{"compound": "SrNi2B2N", "space_group": "I4/mmm", "method": "HSE06", "calculated band gap E_g [eV]": 0.0}
{"compound": "Ca3YAl8", "space_group": "No. 156", "method": "PET-OMat-S (machine-learned potential)", "polycrystalline shear modulus in the Voigt-Reuss-Hill approximation [GPa]": 45.90, "Hill-averaged Young's modulus [GPa]": 109.8, "elastic constant C11 [GPa]": 125.9, "elastic constant C12 [GPa]": 29.04, "elastic constant C13 [GPa]": 28.56, "elastic constant C33 [GPa]": 117.5}
{"compound": "CdO", "space_group": "Fm-3m", "system": "+2.4% biaxial strain in the (001) plane, other dimensions held", "method": "HSE06", "remark": "doubtful", "calculated lowest direct bandgap [eV]": 1.932, "measured": "unstrained CdO (Fm-3m): smallest direct gap 2.28 eV (100 K, thermoreflectance)"}
{"compound": "HfPd", "space_group": "No. 129", "method": "GGA-PBEsol", "remark": "without LO-TO splitting", "top zone-centre optical mode [1/cm]": 159}
{"compound": "EuLa2Ga3", "space_group": "No. 123", "method": "HSE06", "calculated band gap E_g [eV]": 0.0}
{"compound": "Pt3SSe3Te2", "space_group": "No. 156", "method": "rVV10", "E_f [eV/atom]": -0.3}
{"compound": "Cu3SbS4", "space_group": "No. 215", "method": "SevenNet-0 (machine-learned potential)", "cell volume per atom [Å³ per atom]": 20, "measured": "Cu3SbS4 (I-42m): volume 19.49 Å³/atom (diffraction)"}
{"compound": "ZrRuRhGa", "space_group": "No. 216", "method": "HSEsol", "density of electronic states g(E) within roughly 0.2 eV on either side of the Fermi level [states/eV per atom]": 0.038, "polycrystalline shear modulus in the Voigt-Reuss-Hill approximation [GPa]": 118.3, "Hill-averaged Young's modulus [GPa]": 302.3, "elastic constant C11 [GPa]": 382.4, "elastic constant C12 [GPa]": 148.6, "elastic constant C44 [GPa]": 119.3}
{"compound": "CdN6", "space_group": "C2", "system": "at 10 GPa", "method": "HSE06", "calculated band gap E_g [eV]": 2.5}
{"compound": "B3NP2", "space_group": "Imm2", "method": "MACE-MPA-0 (machine-learned potential)", "incompressibility [GPa]": 182}
{"compound": "Ta2W2Nb", "space_group": "No. 107", "method": "HSE06", "cell volume per atom [Å³ per atom]": 17}
{"compound": "La2Sc2InN5", "space_group": "R3m", "method": "GGA-PBEsol", "remark": "doubtful", "average ε_∞": 12.64, "n_avg (long-wavelength limit, mean over directions)": 3.555}
{"compound": "scheelite-type calcium molybdate", "space_group": "No. 88", "system": "+1% biaxial strain in the (110) plane", "method": "HSE06", "cell volume per atom [Å³ per atom]": 13, "measured": "unstrained CaMoO4 (I41/a): volume 12.98 Å³/atom (diffraction)"}
{"compound": "NaCd2GaSe4", "space_group": "Pmn21", "method": "r²SCAN", "E_f [eV/atom]": -0.9}
{"compound": "Ba2RhPd", "space_group": "R3m", "system": "+0.75% uniaxial strain along [1-100]", "method": "GGA-PBEsol", "density of electronic states g(E) within roughly 0.2 eV on either side of the Fermi level [states/eV per atom]": 0.691, "mean carrier speed at the Fermi energy [10⁵ m/s]": 2.599, "elastic strain energy [meV atom⁻¹]": 0.306, "stress along the uniaxial loading direction (positive for tension) [GPa]": 0.347}
{"compound": "hafnium lead carbide MAX phase", "method": "N12", "density of electronic states g(E) within roughly 0.2 eV on either side of the Fermi level [states/eV per atom]": 0.382}
{"compound": "Ba3CaAg4Sn4", "space_group": "No. 5", "method": "GGA-PBEsol", "incompressibility [GPa]": 46}
{"compound": "Pb4S2SeTe", "space_group": "No. 119", "system": "at 1 GPa", "method": "r²SCAN", "cell volume per atom [Å³ per atom]": 29}
{"compound": "barium orthovanadate", "space_group": "No. 166", "system": "at 8 GPa", "method": "r²SCAN", "cell volume per atom [Å³ per atom]": 15, "measured": "Ba3V2O8 (R-3m) at ambient pressure: volume 15.79 Å³/atom (diffraction)"}
{"compound": "YRuCu", "space_group": "No. 74", "system": "-1% biaxial strain in the (001) plane", "method": "PET-OMat-S (machine-learned potential)", "remark": "without LO-TO splitting", "top zone-centre optical mode [1/cm]": 251}
{"compound": "CdZn4S3Te2", "space_group": "No. 160", "system": "at 1 GPa", "method": "GW (G0W0 from r2SCAN)", "calculated lowest direct bandgap [eV]": 1.508}
{"compound": "Ca3Mg3Ag5Au", "space_group": "No. 8", "method": "r²SCAN", "density ρ [g/cc]": 5.665, "average nearest-neighbor distance [angstrom]": 2.837, "a [angstrom]": 8.191, "b [angstrom]": 14.22, "lattice constant c [angstrom]": 5.429, "angle between the a and c axes of the conventional cell [°]": 120.5}
{"compound": "MgZr2Rh", "space_group": "No. 99", "system": "+0.5% uniaxial strain along [110]", "method": "GGA-PBEsol", "remark": "without LO-TO splitting", "top zone-centre optical mode [1/cm]": 284}
{"compound": "CaPtAs2O8", "space_group": "No. 12", "method": "GGA-PBEsol", "calculated lowest direct bandgap [eV]": 1.669}
{"compound": "AgIrS2", "space_group": "No. 164", "system": "on the lattice of NaIrS2", "method": "HISS", "calculated lowest direct bandgap [eV]": 2.257}
{"compound": "beta-molybdenum monoboride", "system": "-0.5% biaxial strain in the (010) plane", "method": "OFR2", "density of electronic states g(E) within roughly 0.2 eV on either side of the Fermi level [states/eV per atom]": 0.445, "mean carrier speed at the Fermi energy [10⁵ m/s]": 5.900, "elastic strain energy [meV atom⁻¹]": 0.956, "mean biaxial stress (tension positive) [GPa]": -2.924}
{"compound": "Ca2PtSe", "space_group": "No. 166", "method": "PET-OMat-S+D3(BJ) (machine-learned potential)", "polycrystalline shear modulus in the Voigt-Reuss-Hill approximation [GPa]": 29.23, "Hill-averaged Young's modulus [GPa]": 73.92, "elastic constant C11 [GPa]": 88.65, "elastic constant C12 [GPa]": 29.89, "elastic constant C13 [GPa]": 36.32, "elastic constant C33 [GPa]": 88.76}
{"compound": "AgPS", "space_group": "Pnma", "system": "-1.2% biaxial strain in the (001) plane", "method": "PET-OMAD-S (machine-learned potential)", "lowest ω_opt(Γ) (< 0 if imaginary) [1/cm]": 33.20}
{"compound": "Y5Ga", "space_group": "No. 123", "method": "vdW-DF3-opt1", "density of electronic states g(E) within roughly 0.2 eV on either side of the Fermi level [states/eV per atom]": 1.305}
{"compound": "YAlCl6", "space_group": "No. 5", "method": "TASK", "calculated lowest direct bandgap [eV]": 6.275}
{"compound": "HfNb2RuN4", "space_group": "No. 156", "method": "GGA-PBEsol", "density of electronic states g(E) within roughly 0.2 eV on either side of the Fermi level [states/eV per atom]": 0.319}
{"compound": "FrRbAg2Te2", "space_group": "P-3m1", "method": "AM05", "cell volume per atom [Å³ per atom]": 36}